First-principles data

rev-vdW-DF2 gives ZrS3 (space group P21/m) (+2.25% shear strain between [001] and [010]) an effective mass of electrons of 0.77 m0.
vdW-DF predicts that MoF6 (space group No. 229) (at 6 GPa) (remark: doubtful) has an effective mass of electrons of 4.61 m0.
r2SCAN gives SrO2 (space group No. 139) (at 6 GPa) an effective mass of electrons of 0.58 m0.
optB86b-vdW predicts that NaCl-type SrO (+1% biaxial strain in the (110) plane) (remark: doubtful) has an effective mass of electrons of 0.52 m0. Measurements on unstrained SrO (Fm-3m) find an electron mass of 0.77 m_e (polaron, Hall mobility).
GLLB-SC predicts that R-Nb2O5 (space group C2/m) (+2.4% uniaxial strain along [001]) has an effective mass of electrons of 0.89 m0. As measured, Nb2O5 (α) has an electron mass of 4 m_e (oxygen-deficient, n-type, Seebeck effect).
HSE06+D3(BJ) predicts that BNH2 (space group P43212) (at 1 GPa) has an effective mass of electrons of 1.46 m0.
revTPSS predicts that ilmenite-type ZnTiO3 (space group R-3) (-0.5% uniaxial strain along [0001]) has an effective mass of electrons of 3.07 m0.
SOGGA predicts that C22H10Cl4N2 (space group P-1) (at 1 GPa) has an effective mass of electrons of 1.79 m0.
r2SCAN+D3(BJ) predicts that C5H9I4Hg2NO2 (space group No. 1) (remark: doubtful) has an effective mass of electrons of 2.53 m0.
PBEsol gives InGa2Al2P5 (space group No. 21) (remark: doubtful: it relaxed to a cell whose proportions differ from the given one's by over 8%) an effective mass of electrons of 0.36 m0.
vdW-DF-cx predicts that Hg2Zn5Te7 (space group No. 119) has an effective mass of electrons of 0.05 m0.
LDA gives LiGaSe2 (space group Ibam) an effective mass of electrons of 0.39 m0.
LDA predicts that pyrochlore Sc2Si2O7 (space group No. 227) has an effective mass of electrons of 1.67 m0.
r2SCAN+D3(BJ) gives C8H7BrO2 (space group No. 2) (-1% biaxial strain in the (001) plane) (remark: doubtful) an effective mass of electrons of 6.17 m0.
PBEsol predicts that wurtzite ZnS (space group P63mc) (+1.5% biaxial strain in the (11-20) plane) has an effective mass of electrons of 0.17 m0. In experiments on unstrained ZnS (P63mc), the electron mass is 0.28 m_e (experimental value quoted from Madelung's 1992 compilation).
LDA predicts that wurtzite CdTe (space group No. 186) has an effective mass of electrons of 0.06 m0. Experimentally, CdTe (F-43m) has an electron mass of 0.11 m_e (density-of-states).
r2SCAN gives ScBiS3 (space group No. 161) (-1% biaxial strain in the (0001) plane) an effective mass of electrons of 0.70 m0.
HSE06+D3 gives C4H5BrClN3 (space group No. 2) (+4.5% biaxial strain in the (001) plane) an effective mass of electrons of 3.20 m0.
r2SCAN+D3(BJ) predicts that C18H16Cl2N4Pd (space group No. 2) (at 1 GPa) (remark: doubtful) has an effective mass of electrons of 7.86 m0.
HSE06 gives Na2LiSbSe4 (space group No. 82) an effective mass of electrons of 0.79 m0.
PBEsol predicts that NaBaCoH6 (space group No. 216) (+3.38% shear strain between [110] and [001]) (remark: doubtful) has an effective mass of electrons of 0.93 m0.
PBEsol gives KAg3ZnC6N6 (space group No. 149) (on the lattice of KAg3CdC6N6) (remark: doubtful: it relaxed to a cell whose proportions differ from the given one's by over 8%) an effective mass of electrons of 0.55 m0.
r2SCAN gives Pb2Mg2SSe3 (space group No. 99) (at 1.5 GPa) (remark: doubtful) an effective mass of electrons of 0.31 m0.
rVV10 predicts that C10H16N2O2 (space group No. 2) (at 1 GPa) has an effective mass of electrons of 2.20 m0.
r2SCAN predicts that K2AgBr7 (space group No. 139) has an effective mass of electrons of 0.20 m0.
r2SCAN predicts that La2TaNbO8 (space group No. 5) (-1.6% biaxial strain in the (100) plane) has an effective mass of electrons of 3.08 m0.
optPBE-vdW predicts that BeZnTe2 (space group Pm) (remark: doubtful) has an effective mass of electrons of 0.41 m0.
TASK gives SrPbSCl2 (space group No. 10) (on the lattice of SrCaSCl2) an effective mass of electrons of 0.59 m0.
r2SCAN gives Rb2TiWN4 (space group I-4) an effective mass of electrons of 0.58 m0.
r2SCAN gives RbLiMoO4 (space group P63) (remark: doubtful) an effective mass of electrons of 4.92 m0.
AM05 predicts that kesterite Cu2ZnGeS4 has an effective mass of electrons of 0.14 m0.
PBEsol gives BAl6P2As5 (space group No. 44) an effective mass of electrons of 0.35 m0.